DFT results

1. BaMg2FeH8 (space group P-3m1): r²SCAN theoretical lowest direct bandgap 2.08 eV
2. Cu<sub>2</sub>Zn<sub>2</sub>Al<sub>4</sub>Te<sub>9</sub> (space group P1, no. 1): r2SCAN+rVV10 magnetization M 0.00 μB/atom
3. KAuBr<sub>4</sub> (space group I4/mcm, no. 140): GGA-PBE magnetization M 0.00 μB/atom
4. Fe4PdP (space group P-3m1): r²SCAN formation energy -0.05 eV atom⁻¹
5. Y<sub>2</sub>(OH)<sub>2</sub>F<sub>4</sub>·3H<sub>2</sub>O (space group C2/m, no. 12): DD-r2SCANH with spin-orbit coupling minimum direct energy gap less the fundamental gap with the dielectric-dependent hybrid DD-r²SCANH 0.00 eV
6. BaAg<sub>2</sub>SiSe<sub>4</sub> (space group I222, no. 23): r²SCAN high-frequency dielectric constant ε<sub>∞</sub> (r2SCAN) 6.61
7. HAsO<sub>3</sub> (space group P1, no. 1): r²SCAN density 3.42 g/cm³, E<sub>compound</sub> − E<sub>competing</sub> phases 22 meV/atom, cohesive energy 3.90 eV atom⁻¹
8. K<sub>2</sub>PdSe<sub>2</sub> (space group Immm, no. 71): HSEsol theoretical lowest direct bandgap 2.38 eV, density 4.32 g/cm³, E<sub>compound</sub> − E<sub>competing</sub> phases -51 meV/atom
9. Li2CuS2 (space group P-4m2): r²SCAN density 2.95 g/cm³, E<sub>compound</sub> − E<sub>competing</sub> phases 89 meV/atom, cohesive energy 3.52 eV atom⁻¹, DOS(E<sub>F</sub>) 0.42 per eV per atom
10. ClF (space group P21/c): the RPA on formation and cohesion (on PBEsol's orbitals) formation energy in the random phase approximation -0.27 eV atom⁻¹, E<sub>coh</sub> (RPA) 1.09 eV atom⁻¹
11. CaMnN<sub>2</sub> (space group R-3m, no. 166): r2SCAN+rVV10 formation energy -0.94 eV atom⁻¹
12. Rb2PdCl4 (space group I4/mmm): r2SCAN+rVV10 formation energy -1.65 eV atom⁻¹
13. monoclinic AgWF8 (space group No. 11): r2SCAN+U volume per atom 14.9 Å³ per atom
14. TbBi<sub>2</sub>O<sub>4</sub>Br (space group P4/mmm, no. 123): GGA-PBE density 8.29 g/cm³, E<sub>compound</sub> − E<sub>competing</sub> phases -58 meV/atom
15. FeNbBr<sub>6</sub> (space group C2, no. 5): r2SCAN+U magnetization M 0.38 μB/atom
16. cubic pyrochlore AgSbO<sub>3</sub>: r2SCAN+rVV10 magnetization M 0.00 μB/atom
17. YNi2P2 (space group I4/mmm): r²SCAN reaction exothermicity with solid magnesium 1.00 eV atom⁻¹
18. MnTaO<sub>4</sub> (space group P2<sub>1</sub>/c, no. 14): r2SCAN+U (remark: the magnetic order is undecided) magnetization M 0.67 μB/atom
19. ScRh<sub>3</sub>B (space group P4/m, no. 83): GGA-PBEsol volume per atom 13.4 Å³ per atom [expt.: ScRh3B (Pm-3m): volume = 13.56 Å³/atom (diffraction)]
20. Rb<sub>2</sub>GeTeO<sub>6</sub> (space group P-31c, no. 163): r2SCAN+rVV10 bulk modulus B<sub>0</sub> 79 GPa
21. monoclinic double perovskite La<sub>2</sub>MgHfO<sub>6</sub>: r²SCAN theoretical lowest direct bandgap 5.00 eV
22. Eu<sub>2</sub>ZnO<sub>2</sub>Cl<sub>4</sub> (space group P-4m2, no. 115): the free ion's multiplets effective paramagnetic moment μ<sub>eff</sub> of the isolated f-electron ion at 300 K 3.1 Bohr magnetons
23. LiLa<sub>2</sub>FeO<sub>6</sub> (space group R-3, no. 148): r²SCAN bulk modulus B<sub>0</sub> 131 GPa
24. Be(BF<sub>4</sub>)<sub>2</sub> (space group C2, no. 5): DD-r2SCANH minimum direct energy gap less the fundamental gap with the dielectric-dependent hybrid DD-r²SCANH 0.02 eV